First-principles data

Ga2PAs (space group Cm), +3% uniaxial strain along [100] | WC | atomic volume 22.1 Å³ per atom
HfTe2 (space group P-3m1) | LDA | atomic volume 27.6 Å³ per atom
S2Ta (space group R-3m), (0001) biaxial strain, ε = -0.5% | PBE+D3(BJ) | DOS within ~0.2 eV of EF 0.466 states/eV per atom | strain-induced change in total energy 0.717 meV/atom | average in-plane stress (tensile positive) -1.086 GPa
ZrC (space group R3m) | PET-MAD-S 1.6 (machine-learned potential) | atomic volume 16.4 Å³ per atom [observed: ZrC (Fm-3m): volume 12.98 Å³/atom (298 K, diffraction)]
CCaO3 (space group Pnma), (001) biaxial strain, ε = -0.8% | PET-OMat-S (machine-learned potential) | strain-induced change in total energy 0.446 meV/atom | average in-plane stress (tensile positive) -0.694 GPa
Al3P2As (space group Imm2), +2.4% biaxial strain in the (001) plane, other dimensions held | GW (G₀W₀@PBE) | calculated band gap Eg 2.13 eV
ordered ZnSe0.5Te0.5 (space group P3m1) | LDA (remark: doubtful: the gap is so narrow that the bands may be inverted) | harmonic average of the effective mass of holes over crystal directions 0.142 mₑ
L21 GaMnNi2 | RPBE | net spin moment 1.04 μ_B/atom [observed: saturation moment per atom 1.04 μB (L21, spontaneous magnetisation at 4.2 or 5 K)]
RhCu (space group P-6m2) | MACE-MPA-0 (machine-learned potential) | C44 58.46 GPa | Poisson's ratio (Voigt–Reuss–Hill average) 0.327 | longitudinal wave speed cL in a polycrystal 5.241 km s⁻¹ | isotropic aggregate VS 2.659 km s⁻¹ | θD from elastic constants 374.5 K
ordered SnS0.5Se0.5 (space group Pmn21) | rev-vdW-DF2 | atomic volume 26.0 Å³ per atom
AsClCu2 (space group P-6m2) | r2SCAN+D3(BJ) | DOS within ~0.4 eV of EF 0.268 states/eV per atom
α-Si2W | LDA | atomic volume 13.2 Å³ per atom [observed: volume 13.48 Å³/atom (diffraction)]